Computed values

NaLiPdSe2 (space group Cmc2_1) by DFT-r2SCAN => net magnetic moment μ 0.0 μ_B/atom
K2GeAs2 (space group P-4m2) by r2SCAN+rVV10 => net magnetic moment μ 0.0 μ_B/atom
K2Zr(BO3)2 (space group R-3m) by DFT-HSE06 => V/N 13 Å³ per atom; vs measured: volume 12.83 Å³/atom (diffraction)
P2Te4O13 (space group P21/c) by r2SCAN+D4 (remark: without LO-TO splitting) => highest Γ-point phonon frequency 1185 cm^-1
YPdAl (space group Pnma) by DFT-r2SCAN => net magnetic moment μ 0.0 μ_B/atom
Na2PdSb (space group F-43m) by PBEsol with the coupling to phonons => linear specific heat coefficient 7.33 mJ/(mol K²)
Rb4(TeO3)Te (space group P3m1) by DFT-r2SCAN => net magnetic moment μ 0.0 μ_B/atom
CoSbS (space group P213) by DFT-HSE06 => theoretical E_g (direct) 1.58 eV; vs measured: CoSbS (Pbca): band gap 0.69 eV (undoped, from high-temperature resistivity, Arrhenius fit of resistivity)
CsRh2P2 (space group I4/mmm), element: Rh by r2SCAN, with a core hole => average Rh 3d5/2 binding energy (core-hole method) 308.05 eV, site-to-site spread in Rh 3d5/2 binding energy (max − min) 0.00 eV
RhBr3 (space group C2/m) by r2SCAN+rVV10 (remark: without LO-TO splitting) => highest Γ-point phonon frequency 258 cm^-1
RbAlO2 (space group I-42d) by r2SCAN, of the electrons alone, at long wavelengths => optical refractive index 1.645, optical birefringence 0.007
NaAu2 (space group Fd-3m) by r2SCAN, from the optical spectrum => Drude plasma frequency 5.81 eV
SrPb (space group Cmcm) by DFT-r2SCAN => calculated density 6.70 g/cc, cohesive energy per atom 3.03 eV atom⁻¹, density of states at the Fermi energy 0.34 per eV per atom
RbWO3F (space group Cm) by DFT-r2SCAN => V/N 16 Å³ per atom
Mg2PdIn2 (space group P4/mmm), wavelength: 633, thickness: 10 by DFT-r2SCAN => lowest plasma energy ħω_p over all polarisations 5.67 eV, second-highest principal plasma energy divided by the highest 1, R at 633 nm 86 %, Q_LSP (−ε′/ε″) at 633 nm 2.05, L* colour parameter 94, a* (CIE 1976 L*a*b*) -2
NaSb3O4Cl2 (space group Amm2) by r2SCAN+rVV10 => calculated density 5.21 g/cc, E_compound − E_competing phases 11 meV per atom, cohesive energy per atom 3.91 eV atom⁻¹